Simulation summary

compound & space group & system & method & remark & result & measured \\
\hline
Ni$_2$PdCu & P4/mmm, tetragonal & - & DFT-r2SCAN & - & net moment 0.40 μB/atom & - \\
Hf$_3$O$_4$ & P-6m2, hexagonal & - & DFT-r2SCAN & - & calculated band gap 0.00 eV & - \\
Y3SiN4F & P63mc & - & DFT-r2SCAN & - & shear modulus 74 GPa; Young's modulus 193 GPa & - \\
FeNi$_6$B$_3$ & P6$_3$mc, hexagonal & - & DFT-PBEsol & - & shear modulus 77 GPa; Young's modulus 210 GPa & - \\
NaCuO$_2$ (sodium cuprate(III)) & R-3m, rhombohedral & - & r2SCAN+U & - & calculated band gap 1.20 eV & - \\
Mn$_2$NiSb & Pmn2$_1$, orthorhombic & - & DFT-r2SCAN & - & density 8.03 g/cm³; energy above competing phases 198 meV/atom; cohesive energy 3.50 eV/atom; states at Fermi level 0.63 per eV per atom & - \\
V3In2Sn5 & Amm2 & - & DFT-r2SCAN & - & volume 22.6 Å³/atom & - \\
Ti$_{11}$S$_2$ & C2/m, monoclinic & - & DFT-r2SCAN & - & bulk modulus 115 GPa & - \\
CdTe (cadmium telluride) & R-3, rhombohedral & - & r2SCAN+rVV10 & - & volume 39.3 Å³/atom & CdTe (F-43m): volume 34.01 Å³/atom (diffraction) \\
Li2CoMn7Fe2W4O24 & P1 & - & r2SCAN+U & - & volume 11.0 Å³/atom & - \\
FeRhAl$_2$ & Pmmn, orthorhombic & - & DFT-r2SCAN & - & calculated band gap 0.00 eV & - \\
TlAsO$_3$ & P2$_1$, monoclinic & - & DFT-r2SCAN & - & energy of formation -1.20 eV/atom & - \\
(210)-oriented Co$_2$TiSi surface & Pnma, orthorhombic & - & DFT-r2SCAN & - & work function 4.31 eV & - \\
Cs₃SmSb₂ & Pccm, #49 & - & DFT-HSE06 & 4f levels left out & calculated least direct gap 1.37 eV; calculated band gap with spin-orbit coupling 1.33 eV & - \\
CsPtAg & P42/mmc & - & DFT-HSE06 & - & calculated band gap 0.00 eV & - \\
RbCeHgO3 & Cm & - & DFT-r2SCAN & - & density 6.68 g/cm³; energy above competing phases 63 meV/atom; cohesive energy 4.56 eV/atom & - \\
Gd$_4$O$_5$ & C2/m, monoclinic & - & DFT-r2SCAN & - & energy of formation -3.39 eV/atom & - \\
ScTi3Mo2Al2 & P-4m2 & - & DFT-PBEsol & - & volume 16.1 Å³/atom & - \\
AlZrMoS5 & Pca21 & - & r2SCAN+rVV10 & - & energy of formation -1.23 eV/atom & - \\
GeBN$_2$Cl & P1, triclinic & - & r2SCAN+rVV10 & - & volume 17.2 Å³/atom & - \\
Ti$_4$Co$_2$Pd$_3$Sn$_4$ & P4$_2$/nmc, tetragonal & double counting: fixed, bands: r2scan, kelvin: 600 & r2SCAN+DMFT at 600 K with a fixed double counting & - & magnetic ions' share of the states at the poorer edge of the gap by DMFT, taken as 0 if there is no gap or a wide band sets it 0.00 % & - \\
NbPd$_3$Te$_3$ & P2$_1$/m, monoclinic & - & r2SCAN+rVV10 & - & density 8.73 g/cm³; energy above competing phases 39 meV/atom; cohesive energy 4.37 eV/atom; states at Fermi level 0.42 per eV per atom & - \\
(001)-oriented LiCa$_2$NiN$_2$ surface & P4$_2$/mnm, tetragonal & - & DFT-r2SCAN & - & surface energy 1.19 J/m2 & - \\
HgZn3Se3S & R3m & - & DFT-HSE06 & - & calculated band gap 1.73 eV & - \\
LiMgCdAlTe4 & I-4 & - & r2SCAN+rVV10 & - & energy above competing phases 7 meV/atom & - \\
Ti$_3$CrCo$_6$Si$_2$ & P3m1, trigonal & double counting: fixed, bands: pbesol, kelvin: 600 & PBEsol+DMFT at 600 K with a fixed double counting & - & magnetic ions' share of the states at the poorer edge of the gap by DMFT, taken as 0 if there is no gap or a wide band sets it 0.00 % & - \\
Sr3GdAl8O16 & P21 & - & DFT-r2SCAN & - & shear modulus 45 GPa; Young's modulus 117 GPa & - \\
Cr4Si3 & R-3 & - & DFT-r2SCAN & - & net moment 0.80 μB/atom & - \\
TiIn$_2$Ge & P6$_3$/mmc, hexagonal & - & DFT-r2SCAN & - & largest atomic moment 1.00 μB; magnetisation 0.20 T; size of the spin polarisation at Fermi level 1 %; lead of parallel spins over the best other order 16 meV per magnetic atom & - \\
La$_5$RuSn$_3$ & P6$_3$/mcm, hexagonal & - & DFT-r2SCAN & - & net moment 0.00 μB/atom & - \\
Sc$_3$BeC$_2$H$_2$F & P6$_3$mc, hexagonal & - & DFT-r2SCAN & - & shear modulus 89 GPa; Young's modulus 214 GPa & - \\
Cu$_6$Tc$_5$O$_{16}$ & C2, monoclinic & - & r2SCAN+U+rVV10 & - & shear modulus 28 GPa; Young's modulus 70 GPa & - \\